PET-OMat-S (machine-learned potential) run on NiCr2TiO6 (space group R3) finished: minimum optical phonon frequency ω_min at the Γ point (imaginary modes negative) = 193.5 cm-1
r²SCAN+SOC run on Mg5Pd4Fe (space group P4/mmm) finished: calculated Eg = 0.00 eV
PBEsol run on InO (space group #71) finished: vt (polycrystal) = 2.023 km/s, Debye temperature derived from elastic moduli = 258.6 K
mBEEF run on Ti2Ga (space group Cmcm), +1.5% shear strain between [001] and [100] (remark: doubtful: the average over energy may be far from the value at the Fermi level itself, and can even change the other way) finished: near-Fermi-level density of states (DOS, window half-width ≈ 0.2 eV) = 0.895 states/eV per atom
BLYP run on IrRh4 (space group #87) finished: calculated Eg = 0.00 eV
GLLB-SC run on CdCN2 (space group R-3m), -0.8% biaxial strain in the (0001) plane finished: calculated lowest direct bandgap = 4.013 eV
SOGGA run on SrNa2SiTe4 (space group I222) finished: minimum optical phonon frequency ω_min at the Γ point (imaginary modes negative) = -30.58 cm-1
HSE06+D3(BJ) run on Tl2O (space group #166), +1.5% uniaxial strain along [11-20] finished: calculated lowest direct bandgap = 1.196 eV
PBEsol run on LaNi12B6 (space group #166) finished: B0 = 211 GPa
r²SCAN run on Mg6LaSc (space group #123) finished: a-axis lattice constant = 5.147 Å, unit-cell edge length c = 7.378 Å, crystallographic density Dx = 2.801 g/cm3, nearest-neighbor distance averaged over all atoms = 3.128 Å
r²SCAN run on CaMgZnSi2 (space group #119), on the lattice of CaAgZnSi2 finished: B0 = 83 GPa
r²SCAN+D3(BJ) run on C30H20OTe (space group #2) finished: ΔHf = -0.01 eV per atom
PET-OMat-S (machine-learned potential) run on TiFe2Ga5 (space group #139) finished: B0 = 105 GPa
LDA run on Mg2CoAl (space group #194) finished: near-Fermi-level density of states (DOS, window half-width ≈ 0.2 eV) = 0.751 states/eV per atom
PBEsol run on Fr2PdF5 (space group #123) finished: mean atomic volume = 22.6 Å3/atom
LDA run on ordered Sc0.5Ga0.25Al0.25N (space group #82) finished: orientationally averaged effective hole mass (harmonic average) = 2.619 m_0
PBEsol run on M-Nb2O5, -1% uniaxial strain along [110] finished: mean atomic volume = 14.0 Å3/atom [measured: unstrained Nb2O5 (I4/mmm): volume = 14.29 Å³/atom (diffraction)]
PBEsol run on CdZn2SeTe2 (space group #156) finished: ΔHf = -0.42 eV per atom
MS2 run on TaZnAl2 (space group #139) finished: mean atomic volume = 15.5 Å3/atom
LDA run on Ga2Si2O7 (space group #12), -3.6% uniaxial strain along [001] finished: orientationally averaged effective hole mass (harmonic average) = 1.475 m_0
vdW-DF-cx run on VSnS2Se2 (space group #164), on the lattice of NbSnS2Se2 finished: total magnetic moment per atom = 0.17 μB/atom
MACE-MPA-0 (machine-learned potential) run on LiNi5 (space group #155) finished: minimum optical phonon frequency ω_min at the Γ point (imaginary modes negative) = 130.4 cm-1
PBEsol run on FeTe (space group #225), on the lattice of GaTe finished: total magnetic moment per atom = 1.71 μB/atom
HSE06 run on Pd3Fe7 (space group C2/m), no spin (remark: doubtful: it includes the strain energy of another functional's geometry) finished: energy relative to the ferromagnetically initialized state = 2466 meV per Fe atom